Computed values

With PET-OMat-S (machine-learned potential), we obtain for MnFe3Pt (I4mm) a cell volume per atom of 13 Å³/atom. With r²SCAN, we obtain for a two-dimensional (2D) nanosheet of TiS2 (titanium disulfide) (with the lattice vectors of HfS2) an E_vac − E_VBM of 6.6 eV. With r²SCAN, we obtain for Nb3WFe2 (P4/mmm) (spins ferromagnetic) an E_form of 0.0 eV atom⁻¹. Calculations on Cd5S2Se3 (No. 139) (uniaxially strained by -3.6% along [001]) with r²SCAN yield an average lateral strain of 1.130 %. With GGA-PBEsol, we obtain for CoGaAl (No. 131) (+3% [001] uniaxial strain, lateral dimensions fixed) an electronic density of states near the Fermi level (within about 0.2 eV) of 0.537 states/eV per atom, a strain energy of 12.18 meV atom⁻¹ and a uniaxial normal stress (compression negative) of 8.688 GPa. With rVV10, we obtain for C4H5NO4S (P-1) (+1.5% biaxial strain in the (001) plane) a cell volume per atom of 10 Å³/atom. When unstrained C4H5NO4S (P-1) is measured, the volume is 10.29 Å³/atom (150 K, diffraction). With MACE-MPA-0 (machine-learned potential), we obtain for NdPd2Sn2 (No. 139) (uniaxially strained by -3% along [100]) a cell volume per atom of 23 Å³/atom. With rev-vdW-DF2, we obtain for TiNb3CN3 (No. 160) (-4.5% biaxial strain in (10-10), no Poisson relaxation) a theoretical energy gap of 0.0 eV.